Simulation summary

ordered Zn0.5Hg0.5Se0.75Te0.25 (space group P3m1); N12-SX; theoretical band gap 0.55 eV
ZrAgCu4 (space group F-43m); vdW-DF-C09; theoretical band gap 0.00 eV
A15 V3Sn, ε_biax = -0.5% in the (001) plane; r2SCAN+SOC; theoretical band gap 0.00 eV; vs experiment: unstrained V3Sn (A15, Pm-3n): band gap = 0 eV (a metal, no gap)
ordered Mg0.5Zn0.5SiP2 (space group I-4), in the CdZnSi2P4 lattice; DD-r2SCANH+SOC; theoretical band gap 2.22 eV
ScLu2AlO6 (space group C2/m); LDA; theoretical band gap 3.74 eV
Cu2SiS3 (space group Cmc21), ε_biax = +0.75% in the (010) plane; r2SCAN-L; theoretical band gap 1.39 eV; vs experiment: unstrained Cu2SiS3 (Cc): band gap = 2.56 eV (powder)
LaPdAs (space group Pnma), in the YPdAs lattice; HSE06; theoretical band gap 0.00 eV
D022 VPd3, ε_biax = +1% in the (001) plane; HISS; theoretical band gap 0.00 eV